Crystal	Space group	System	Method	Result	expt.
Fe2Ni3	I4/mmm	-	r2SCAN	bulk modulus 201 GPa	-
orthorhombic praseodymium scandate	-	-	Boltzmann equation in r2SCAN	fraction of the phonon thermal conductivity carried by interband tunneling at room temperature (r2SCAN BTE) 7.43 %; κ_L anisotropy (max/min) at room temperature from the r²SCAN phonon BTE 1.17; 300 K lattice thermal conductivity (LTC) in the lowest-κ direction from r2SCAN Boltzmann transport calculations 5.04 W/m-K; mean relative phonon linewidth at room temperature (BTE, r2SCAN) 2.40 %; κ_l,avg at room temperature (r²SCAN) 5.5 W/m-K	-
cadmium telluride	R3m	-	HSE06	formation energy from the elements -0.59 eV per atom	CdTe (F-43m): formation enthalpy -101 kJ/mol (metal solution calorimetry)
Pr2CF2	P-3m1	-	r2SCAN+rVV10	lattice contribution to the thermal conductivity along a at room temperature (Boltzmann transport, r2SCAN functional) 5.93 W/m-K; r2SCAN lattice thermal conductivity κ_L in the b direction at room temperature from the phonon Boltzmann equation 5.93 W/m-K; c-axis lattice thermal conductivity at room temperature from the Boltzmann transport equation with r2SCAN 5.50 W/m-K; phonon MFP at 50% of cumulative κ_L at room temperature from the Boltzmann transport equation with r2SCAN 20.1 nm; isotropic average of the lattice thermal conductivity tensor at room temperature without isotopic disorder (phonon Boltzmann equation, r2SCAN meta-GGA) 5.79 W/m-K; relative weight of four-phonon processes in the scattering of heat-conducting phonons at room temperature (r2SCAN Boltzmann transport) 6.0 %	-
FeV3	Pm-3n	-	r2SCAN	max. atomic moment 1.62 μ_B; saturation magnetic polarisation J_s 0.00 T; unsigned degree of spin polarisation at E_F 0.00 %; energy advantage of parallel spin alignment over the best alternative arrangement -24 meV per magnetic atom	-
tricalcium aluminate	I4/mmm	-	r2SCAN+rVV10 with independent particles and HSE06's gap, at 589 nm	birefringence at 589 nm (if below the direct band gap) 0.035; refractive index n at 589 nm (below the direct band gap) 1.81	-
Al2MoTi3	P-3m1	-	r2SCAN	net magnetization 0.00 μB/atom	-
NaSr2NdTi4O12	P-42m	(103) surface	r2SCAN+rVV10	surface formation energy 1.52 J/m²	-
Sc6SeS5	C2/m	-	r2SCAN	D_calc 3.88 g/cm^3; decomposition energy (negative if stable) 31 meV/atom; cohesion energy 5.51 eV per atom; electronic density of states at the Fermi level N(E_F) 0.47 per eV per atom	-
Nb4SiC2 (131)	Cmcm	-	r2SCAN	surface formation energy 2.27 J/m²	-
Ta3Al5La2Sr6O24	R-3m	-	HSE06	formation energy from the elements -3.23 eV per atom	-
Pb2Mg3Li	Pn-3m	-	PBEsol	resistivity of a square wire of width 8 nm at room temperature, including spin-orbit coupling 72.2 μΩ cm	-